At the DFT-r2SCAN level, CaLaGa₂ (Amm2, no. 38) shows a volume of 27.3 Å3/atom.
According to DFT-r2SCAN, Ti₃Cu₃Ga₂ (Pmmm, no. 47) has a volume of 14.3 Å3/atom.
At the DFT-r2SCAN level, HfZrTiNiPd3As4 (Pm) shows a volume of 17.1 Å3/atom.
According to DFT-r2SCAN, Cu₂Al (I4/mmm, no. 139) has a volume of 12.3 Å3/atom.
According to DFT-r2SCAN, TlGeF₅ (C2/c, no. 15) has a volume of 15.7 Å3/atom.
According to DFT-r2SCAN, Y₈CoAu₂ (C2/m, no. 12) has a volume of 26.7 Å3/atom.
At the DFT-r2SCAN level, LaTiPt2Cu (I-4m2) shows a volume of 19.3 Å3/atom.
At the DFT-r2SCAN level, Y₄NiIn₃ (P4/mmm, no. 123) shows a volume of 24.6 Å3/atom.
According to DFT-r2SCAN, Hf6Zr2Mn (P-62m) has a volume of 21.7 Å3/atom.
At the r2SCAN+rVV10 level, CaGa₆Se₁₀ (C2, no. 5) shows a volume of 25.6 Å3/atom.
At the DFT-r2SCAN level, Mn₆Ni₁₆P₇ (Fm3̄m, no. 225) shows a volume of 11.2 Å3/atom. When it is measured, the volume is 11.57 Å³/atom (diffraction).
According to r2SCAN+U, CrV6Sb3O24 (R3) has a volume of 15.6 Å3/atom.
According to DFT-r2SCAN, Y3ZnS2 (Immm) has a volume of 22.4 Å3/atom.
According to DFT-r2SCAN, Pr₅Sn₄ (Pnma, no. 62) has a volume of 32.1 Å3/atom.
According to DFT-r2SCAN, LiNpF6 (Fm-3m) has a volume of 17.0 Å3/atom.
According to DFT-r2SCAN, CmFeAsO (P4/nmm, no. 129) has a volume of 17.0 Å3/atom.
At the DFT-r2SCAN level, Sr₂Ni₃PtSn₄ (P4̄m2, no. 115) shows a volume of 21.3 Å3/atom.
According to r2SCAN+rVV10, C₈H₅NiS₅ (P2₁, no. 4) has a volume of 13.7 Å3/atom. Experiment gives it a volume of 14.36 Å³/atom (293 K, diffraction).
At the DFT-r2SCAN level, K₂MgPuO₆ (Fm3̄m, no. 225) shows a volume of 13.6 Å3/atom.
At the DFT-r2SCAN level, TiRhCuSn (F4̄3m, no. 216) shows a volume of 15.3 Å3/atom.
At the DFT-r2SCAN level, HfVSb (I4/mmm, no. 139) shows a volume of 19.3 Å3/atom.
According to DFT-r2SCAN, Sr₂VO₃(PO₄) (Cm, no. 8) has a volume of 15.6 Å3/atom.
According to r2SCAN+rVV10, As₃SI₇ (Cm, no. 8) has a volume of 35.0 Å3/atom.
At the DFT-r2SCAN level, SrGaGe₂ (P3̄m1, no. 164) shows a volume of 24.0 Å3/atom.